(103) WSi₂ surface in I4/mmm, axes: 3.2 × 3.2 × 7.9 Å by rev-vdW-DF2 (remark: not checked against measurements) => WF 4.73 eV; vs measured: WSi2 (I4/mmm): work function = 4.62 eV
(101̄1) VSi₂ surface in P6₂22, outer planes as cut: Si/Si2/Si/VSi at depths of 0.0/0.6/1.2/1.7 Å by RPBE//rev-vdW-DF2 (remark: not checked against measurements) => WF 4.90 eV; vs measured: VSi2 (P6422): work function = 4.63 eV (photoemission in ultrahigh vacuum)
Cl-modified Cu(100) (adatom coverage 0.25 ML) by r2SCAN+rVV10 (remark: the added element's arrangement is assumed) => WF 4.94 eV
(110) Rh₂Si surface in Pnma, outer planes as cut: Si/Si/Rh/Rh at depths of 0.0/0.2/0.4/0.8 Å, axes: 5.5 × 3.9 × 7.4 Å by optB88-vdW//rev-vdW-DF2 (remark: not checked against measurements) => WF 4.86 eV
(001) AlCu surface in C2/m, outer planes as cut: Cu/Cu/Al/Al at depths of 0.0/0.1/1.3/1.5 Å, axes: 12.1 × 4.1 × 6.9 Å by r2SCAN+rVV10//rev-vdW-DF2 (remark: not checked against measurements) => WF 4.47 eV
single-crystal ruthenium with (101̄0) surface orientation by DFT (PBEsol) => WF 4.86 eV
Co in P63/mmc, (01-14) surface, unreconstructed, vicinal to (0001) by RPBE on rescaled PBEsol geometries (remark: not checked against measurements) => WF 4.26 eV; vs measured: Co (hcp, P63/mmc): work function = 5 eV
Rh in Fm-3m, cleavage through a sheet of interstitial N in the (111) plane, 4.0 N per nm² or 1 per 4 primitive cells of the plane, neutral cell, cut between atomic planes 2.19 Å apart, with N on the relaxed surface after cleaving by DFT (r2SCAN) => WF (of the face with N) 5.63 eV
(301) AlRu surface in Pm3̄m, unreconstructed, vicinal to Al-ended (100), lowest-energy edge termination in PBEsol at midway chemical potentials, whose least coordinated atom is Al with 6 neighbours, with 0.5 more Al atoms per period than the crystal and its terraces would have by r2SCAN+rVV10 on rescaled PBEsol geometries (remark: not checked against measurements) => WF 3.89 eV
CoSi2, (375) surface, fluorite structure, unreconstructed, terrace ending in a whole Si-Co-Si layer, vicinal to (111), lowest-energy edge termination in PBEsol at midway chemical potentials, whose least coordinated atom is Si with 5 neighbours, with 1 more Si atom per period than the crystal and its terraces would have by DFT (PBEsol) (remark: not checked against measurements) => WF 4.97 eV
(375) TiN surface in Fm3̄m, unreconstructed, vicinal to N-ended (111), second lowest-energy edge termination in PBEsol at midway chemical potentials, whose least coordinated atom is N with 2 neighbours, stoichiometric by DFT (PBEsol) (remark: not checked against measurements) => WF 6.33 eV; vs measured: TiN (Fm-3m): work function = 3.75 eV
(103) Al₃Zr surface in I4/mmm, outer planes as cut: Al/Al/Al/Zr at depths of 0.0/0.4/0.8/1.2 Å, axes: 4.0 × 4.0 × 17.3 Å by optB88-vdW//rev-vdW-DF2 (remark: not checked against measurements) => WF 4.41 eV; vs measured: Al3Zr (phase not stated): work function = 3.31 eV (1400 K, approximate)